Simulation summary

When LiCdF3 in Pm-3m is calculated with PET-MAD-S 1.6 (machine-learned potential), the V/N is 16.3 Å³ per atom.
We ran LDA on cubic Ti3SiC4 in P-43m and found that its V/N is 12.0 Å³ per atom.
When monoclinic Cd2STe in Cm (+1% biaxial strain parallel to (010)) is calculated with GGA-PBEsol, the V/N is 29.5 Å³ per atom.
When trigonal Al4PAs2Sb in P3m1 is calculated with LDA, the V/N is 23.1 Å³ per atom.
When SnMoO4 in Cmmm (+1% biaxial strain in the (001) plane) is calculated with MACE-MPA-0 (machine-learned potential), the V/N is 12.5 Å³ per atom.
When orthorhombic Li2VSe2 in I222 is calculated with PET-OMat-S (machine-learned potential), the V/N is 20.7 Å³ per atom.
When MoWSSe3 in P3m1 is calculated with rev-vdW-DF2, the V/N is 19.9 Å³ per atom.
We ran PBE+U on orthorhombic Li5MnF8 in Cmmm and found that its V/N is 10.5 Å³ per atom.
When tetragonal silicon dioxide in I4/mmm (+0.5% biaxial strain parallel to (001)) is calculated with MACE-MPA-0 (machine-learned potential), the V/N is 17.9 Å³ per atom. In the lab, unstrained SiO2 (P3221) shows a volume of 13.03 Å³/atom (diffraction).
When rock-salt hafnium mononitride (+0.5% biaxial strain parallel to (001)) is calculated with SevenNet-l3i5 (machine-learned potential), the V/N is 11.8 Å³ per atom. Experiment gives unstrained HfN (Fm-3m) a volume of 11.53 Å³/atom (diffraction).
We ran LDA on orthorhombic TaWRu2 in Pmmm (P = 10 GPa) and found that its V/N is 14.3 Å³ per atom.
We ran GGA-PBEsol on Li2NiO2 in Immm and found that its V/N is 9.2 Å³ per atom. Measurements on it find a volume of 9.39 Å³/atom (diffraction).
We ran GFN1-xTB (tight binding) on tetragonal In2GaAl3P6 in P-4m2 (-3% biaxial strain parallel to (110)) and found that its V/N is 22.4 Å³ per atom.
We ran PET-OMAD-S (machine-learned potential) on BaZrAl4Ge4 in P2/m (-1% biaxial strain in the (001) plane) and found that its V/N is 21.0 Å³ per atom.
We ran MACE-MPA-0 (machine-learned potential) on orthorhombic Ta2TiSi6 in C222 (uniaxial strain ε = -2% along [010]) and found that its V/N is 14.2 Å³ per atom.
We ran PET-OMAD-S (machine-learned potential) on orthorhombic niobium(V) oxide in Pmmn and found that its V/N is 13.9 Å³ per atom. Experimentally, Nb2O5 (C2/c) has a volume of 11.91 Å³/atom (diffraction).
When CoAl2 in P-3m1 is calculated with EAM (force field) (remark: doubtful: it relaxed to a cell whose proportions differ from the given one's by over 8%), the V/N is 14.6 Å³ per atom.
We ran LAK on hexagonal TiZrN2 in P-6m2 and found that its V/N is 11.1 Å³ per atom.
We ran GFN1-xTB (tight binding) on NbWTi2Se8 in P3m1 (at 6 GPa) and found that its V/N is 16.9 Å³ per atom.
When ideal beta-cristobalite germania is calculated with GGA-PBEsol, the V/N is 20.9 Å³ per atom. Experimentally, GeO2 (P42/mnm) has a volume of 9.22 Å³/atom (diffraction).
When monoclinic InScAl2O6 in Cm is calculated with LDA, the V/N is 10.4 Å³ per atom.
When K4PtNi in R-3m is calculated with GGA-PBEsol, the V/N is 35.9 Å³ per atom.
When monoclinic In2CuSn in C2/m (P = 1 GPa) is calculated with GGA-PBEsol, the V/N is 21.4 Å³ per atom.
We ran GGA-PBEsol on Li2BiSbF12 in P-1 and found that its V/N is 13.2 Å³ per atom.